Calculated properties

When rhombohedral O3V2 (pressurized to 15 GPa) is calculated with rSCAN, the net spin moment is 0.46 μ_B/atom.
When FeMnPdPt [Pmm2, orthorhombic] (lattice parameters set to MnFePdNi values) is calculated with RPBE, the net spin moment is 1.88 μ_B/atom.
When Fe9Pd2Pt [Cmmm, orthorhombic] is calculated with DFT-LDA, the net spin moment is 1.88 μ_B/atom.
When CoCu [P3m1] (-1.5% biaxial strain in the (0001) plane) is calculated with GGA-PBE, the net spin moment is 0.79 μ_B/atom.
We ran GGA-PBE on AlAuCr4S8 [F-43m, cubic] (ferromagnetic) and found that its net spin moment is 0.86 μ_B/atom.
When CeOPRu [P4/nmm, tetragonal] (pressurized to 15 GPa) is calculated with GGA-PBE (remark: doubtful: the run may have ended in a false, metastable or unconverged electronic or spin state), the net spin moment is 0.00 μ_B/atom. As measured, CeOPRu (tetragonal ZrCuSiAs type, P4/nmm) at ambient pressure has a saturation moment per atom of 0.3 μB (single crystal, in a saturating field, in the basal plane, magnetization).
We ran HSE06 hybrid DFT on TiBiFe2O6 [R3] (+2.4% uniaxial strain along [1-100]) (remark: not the ground state) and found that its net spin moment is 0.90 μ_B/atom.
We ran GGA-PBE on AgFe2LiO4 [P2/m, monoclinic] and found that its net spin moment is 1.21 μ_B/atom.
We ran GGA-PBE on FeLa2O6Sc [P4/mmm, tetragonal] (pressurized to 3 GPa) and found that its net spin moment is 0.23 μ_B/atom.
When CaCr2Nb2O9 [Aea2] is calculated with PBE+U, the net spin moment is 0.43 μ_B/atom.
We ran DFT-LDA on LaNi5 [P6/mmm] (on the lattice of LuNi5) and found that its net spin moment is 0.00 μ_B/atom.
When Al2CoIr [Fm-3m, cubic] (lattice parameters set to LiIrAl2 values) is calculated with PW91, the net spin moment is 0.06 μ_B/atom.